Formula	Space group	Case	measured	Method	Remark	Electron effective mass [electron masses]
gold aluminum titanium oxide AuAlTi<sub>2</sub>O<sub>6</sub>	Pmm2	external pressure of 15 GPa	-	PBEsol	doubtful	1.96
ScSbO<sub>4</sub>	Cmmm	+1.8% shear, axes [001] and [010]	-	mBJ	doubtful: the differences between the cells may be largely numerical noise or rounding	0.42
wurtzite ZnSe	P63mc	-1.5% biaxial strain in the (0001) plane	unstrained ZnSe (F-43m): electron mass 0.13 m_e	GLLB-SC	-	0.12
GeSi<sub>5</sub>N<sub>8</sub>	I-4	+1.5% (100) biaxial strain	-	r2SCAN	-	0.80
indium scandium aluminum oxide InSc<sub>2</sub>AlO<sub>6</sub>	R3	-	-	PBE	-	0.49
rhombohedral perovskite KNbO<sub>3</sub>	-	+1% uniaxial strain parallel to [11-20]	-	RPBE	-	0.63
yttrium scandium oxide YScO<sub>3</sub>	P6<sub>3</sub>/mmc	-0.8% uniaxial strain parallel to [1-100]	-	PBE	-	0.92
SnSiO4	C2	+3% uniaxial strain along [001], other dimensions held	-	PBEsol	-	0.66
β-tridymite SiO<sub>2</sub>	P6<sub>3</sub>/mmc	-0.8% (10-10) biaxial strain	SiO2 (amorphous): electron mass 0.5 m_e (film, tunnelling effective mass, thermally grown thin oxide, Fowler-Nordheim tunnelling)	GLLB-SC	-	0.62
chromium molybdenum oxide CrMoO<sub>6</sub>	-	2D sheet, biaxially strained in plane by +0.5%	-	LDA	-	0.89
Al<sub>2</sub>LuYO<sub>6</sub>	No. 164	+2.4% uniaxial strain parallel to [0001]	-	PBEsol	-	0.38
InAlP2	P3m1	-	-	MS2	-	0.37
BaCaTi2O6	Imm2	-	-	PBEsol	-	0.90
Ba2ZrTiO6	Amm2	+0.5% uniaxial strain along [100]	-	LDA	-	0.72
Mg<sub>2</sub>Zn<sub>2</sub>S<sub>3</sub>Se	Amm2	-1% (100) biaxial strain	-	PW91	-	0.20
scandium oxide Sc<sub>2</sub>O<sub>3</sub>	C2/m	uniaxial strain ∥ [001]: -3.6%, transverse dimensions constant	-	r2SCAN	-	3.22